Experimentally, FeBiO3 (rhombohedral R3c) has a density of 8.33 g/cm³ (powder, X-ray density, XRD Rietveld). rev-vdW-DF2 predicts that tetragonal FeBiO3 has a cell parameter a of 3.715 Å, a c-axis lattice parameter of 4.749 Å, a crystallographic density Dx of 7.927 g/cc, a mean NN distance of 1.995 Å, a minimum first-shell distance around O of 1.854 Å and a maximum first-shell O–neighbour separation r_max of 1.969 Å.
DFT (PBEsol) predicts that Pb5Se4Te [C2/m] has a cell parameter a of 14.44 Å, a unit-cell parameter b of 4.357 Å, a c-axis lattice parameter of 10.67 Å, a crystallographic density Dx of 8.409 g/cc, a mean NN distance of 3.049 Å and a β (conventional cell) of 119.5 °.
DFT (PBE) gives ZrWMo2N4 [P-3m1] (-1% biaxial strain in the (11-20) plane) a cell parameter a of 2.889 Å, a c-axis lattice parameter of 11.49 Å, a crystallographic density Dx of 10.36 g/cc, a mean NN distance of 2.176 Å, a minimum first-shell distance around N of 2.151 Å and a maximum first-shell N–neighbour separation r_max of 2.294 Å.
PBE+U gives Mn3CrO8 [P6_3mc] a cell parameter a of 5.776 Å and a c-axis lattice parameter of 8.881 Å.
DFT (PBEsol) predicts that ordered AlAs0.5Sb0.5 [R3m] (-4.5% strain applied along the [0001] axis) has a cell parameter a of 4.235 Å, a c-axis lattice parameter of 19.65 Å, a crystallographic density Dx of 4.093 g/cc, a mean NN distance of 2.492 Å, a minimum first-shell distance around As of 2.422 Å and a maximum first-shell As–neighbour separation r_max of 2.524 Å.
rev-vdW-DF2 gives Mn2AsCl [P4mm] a cell parameter a of 3.902 Å, a c-axis lattice parameter of 5.330 Å, a crystallographic density Dx of 4.506 g/cc, a mean NN distance of 2.427 Å, a minimum first-shell distance around As of 2.453 Å and a maximum first-shell As–neighbour separation r_max of 2.453 Å.
DFT (PBEsol) predicts that AgSbOSe [P3m1] has a cell parameter a of 3.804 Å, a c-axis lattice parameter of 18.94 Å, a crystallographic density Dx of 6.813 g/cc and a mean NN distance of 2.364 Å.
DFT (PBE) predicts that Sc3InO6 [R3] has a cell parameter a of 5.418 Å, a c-axis lattice parameter of 14.51 Å, a crystallographic density Dx of 4.670 g/cc, a mean NN distance of 2.087 Å, a minimum first-shell distance around O of 2.076 Å and a maximum first-shell O–neighbour separation r_max of 2.303 Å.
DFT (PBEsol) predicts that CuCoLa2Sb4 [P-4m2] ((001) biaxial strain, ε = +1.5%) has a cell parameter a of 4.451 Å, a c-axis lattice parameter of 9.754 Å, a crystallographic density Dx of 7.626 g/cc, a mean NN distance of 2.885 Å, a minimum first-shell distance around La of 3.227 Å and a maximum first-shell La–neighbour separation r_max of 3.647 Å.
DFT (PBE) gives SiGe [Cm] a cell parameter a of 20.57 Å, a unit-cell parameter b of 3.965 Å, a c-axis lattice parameter of 6.856 Å, a crystallographic density Dx of 3.805 g/cc, a mean NN distance of 2.406 Å and a β (conventional cell) of 109.4 °.
In experiments on unstrained W2Hf (Cu2Mg type, Fd-3m), the density is 17.03 g/cm³. In experiments on unstrained W2Hf (Fd-3m), a = 7.582 Å (diffraction). DFT (PBE) gives C15 W2Hf (+3% strain applied along the [111] axis) a cell parameter a of 7.653 Å, a crystallographic density Dx of 16.20 g/cc, a mean NN distance of 2.838 Å, a minimum first-shell distance around Hf of 3.136 Å, a maximum first-shell Hf–neighbour separation r_max of 3.394 Å and an average strain perpendicular to the loading direction of -0.828 %.
DFT (PBE) gives Co3TcEr2 [P6_3/mmc] a cell parameter a of 5.160 Å and a c-axis lattice parameter of 8.100 Å.
DFT (PBEsol) predicts that Ru6GeSi [R-3m] has a cell parameter a of 4.238 Å, a c-axis lattice parameter of 20.84 Å, a crystallographic density Dx of 10.87 g/cc and a mean NN distance of 2.469 Å.
DFT (PBEsol) predicts that a two-dimensional crystal of SnSe has a cell parameter a of 4.231 Å, a unit-cell parameter b of 4.238 Å, a mean NN distance of 2.684 Å and a thickness between the outermost atoms of 2.708 Å.
DFT (PBEsol) gives HfSiO4 [Cmmm] (remark: doubtful) a cell parameter a of 6.364 Å and a mean distance d_avg of the 6 nearest atoms from the Hf site of 2.060 Å.
DFT (PBE) gives a two-dimensional crystal of NbLuSe4 (-0.75% in-plane uniaxial strain perpendicular to the shortest lattice vector) a cell parameter a of 3.712 Å, a unit-cell parameter b of 6.583 Å, a mean NN distance of 2.635 Å, a thickness between the outermost atoms of 3.230 Å, a minimum first-shell distance around Se of 2.591 Å and a maximum first-shell Se–neighbour separation r_max of 2.781 Å.
DFT (PBE) gives HfBaCs2S4 [P-3m1] a cell parameter a of 4.090 Å, a c-axis lattice parameter of 17.18 Å, a crystallographic density Dx of 4.737 g/cc and a mean NN distance of 2.986 Å.
Experimentally, CoBe (Pm-3m) has a = 2.61 Å (CsCl type, 298 K) and a density of 6.307 g/cm³ (X-ray density). DFT (PBE) gives CsCl-type CoBe a cell parameter a of 2.592 Å, a crystallographic density Dx of 6.482 g/cc and a mean NN distance of 2.244 Å.
DFT (PBE) gives Ba2OI2 [Cmmm] a cell parameter a of 6.194 Å, a unit-cell parameter b of 15.10 Å, a c-axis lattice parameter of 3.905 Å, a crystallographic density Dx of 4.952 g/cc and a mean NN distance of 3.075 Å.
PBE+D3(BJ) predicts that VLaSe4 [P2/m] has a cell parameter a of 5.028 Å, a unit-cell parameter b of 3.969 Å, a c-axis lattice parameter of 7.482 Å, a crystallographic density Dx of 5.748 g/cc, a mean NN distance of 2.551 Å and a β (conventional cell) of 101.9 °.
Measurements on SnCl2 (Pnma) find a = 7.793, b = 4.43, c = 9.207 Å (diffraction, on the paper's own axes). Measurements on unstrained SnCl2 (orthorhombic, Pnma) find a density of 3.95 g/cm³ (298 K). rev-vdW-DF2 predicts that cotunnite-type SnCl2 ((100) biaxial strain, ε = +4.5%) has a cell parameter a of 7.431 Å, a unit-cell parameter b of 4.580 Å, a c-axis lattice parameter of 9.601 Å, a crystallographic density Dx of 3.854 g/cc, a mean NN distance of 2.733 Å and a minimum first-shell distance around Sn of 2.680 Å.
DFT (PBEsol) predicts that Co3Rh3W2 [Amm2] (+2% strain applied along the [001] axis) has a cell parameter a of 4.187 Å, a unit-cell parameter b of 5.267 Å, a c-axis lattice parameter of 9.268 Å, a crystallographic density Dx of 13.87 g/cc, a mean NN distance of 2.568 Å and a minimum first-shell distance around Co of 2.542 Å.
DFT (PBE) predicts that HfNbIr2O8 [C2/m] (-1% uniaxial strain along [001]) has a cell parameter a of 9.443 Å, a unit-cell parameter b of 6.400 Å, a c-axis lattice parameter of 4.640 Å, a crystallographic density Dx of 9.283 g/cc, a mean NN distance of 2.020 Å and a minimum first-shell distance around O of 2.000 Å.
Measurements on BaAl4 (tetragonal, I4/mmm) at ambient pressure find a = 4.539, c = 11.17 Å. Measurements on BaAl4 (I4/mmm) at ambient pressure find a density of 3.54 g/cm³ (X-ray density). DFT (PBEsol) gives BaAl4 [I4/mmm] (at 4 GPa) a cell parameter a of 4.415 Å, a c-axis lattice parameter of 11.09 Å, a crystallographic density Dx of 3.771 g/cc, a mean NN distance of 2.778 Å, a minimum first-shell distance around Al of 2.602 Å and a maximum first-shell Al–neighbour separation r_max of 2.652 Å.